{"formula": "calcium cadmium oxide Ca3CdO4", "sg": "No. 65", "xc": "DD-r2SCANH with spin-orbit coupling", "theoretical bandgap energy [eV]": 5.4}
{"formula": "barium scandium oxide Ba2Sc2O5", "sg": "No. 46", "xc": "DD-r2SCANH with spin-orbit coupling", "theoretical bandgap energy [eV]": 5.1}
{"formula": "bismuth ruthenium oxide BiRuO4", "sg": "No. 15", "xc": "r²SCAN", "theoretical bandgap energy [eV]": 0.3}
{"formula": "SrBiO2I", "sg": "No. 63", "xc": "HSE06", "theoretical bandgap energy [eV]": 3.8}
{"formula": "LiPrAg2P2", "sg": "P-3m1", "xc": "HSE06", "remark": "4f levels left out", "theoretical bandgap energy [eV]": 0.1}
{"formula": "LiSiBO4", "sg": "I-4", "xc": "GW (G0W0 from r2SCAN)", "theoretical bandgap energy [eV]": 10.3}
{"formula": "SrScIO6", "sg": "P-31c", "xc": "an optimally tuned hybrid with spin-orbit coupling", "theoretical bandgap energy [eV]": 5.9}
{"formula": "copper gallium aluminum selenide Cu2GaAlSe4", "sg": "No. 82", "xc": "HSE06", "theoretical bandgap energy [eV]": 1.8, "measured": "CuAl0.5Ga0.5Se2 (alloy): band gap = 2.21 eV (single crystal, 10 K, from A exciton series, wavelength-modulated reflectivity)"}
{"formula": "gamma-Bi2WO6", "xc": "G0W0 with spin-orbit coupling", "theoretical bandgap energy [eV]": 3.7}
{"formula": "intermetallic BaInSn", "sg": "No. 187", "xc": "r²SCAN", "theoretical bandgap energy [eV]": 0.0}
{"formula": "MgZnSi2P4", "sg": "No. 82", "xc": "HSE06", "theoretical bandgap energy [eV]": 2.0}
{"formula": "chalcopyrite LiGaSe2", "xc": "HSE06", "theoretical bandgap energy [eV]": 3.2, "measured": "band gap = 3.3 eV (powder, diffuse reflectance)"}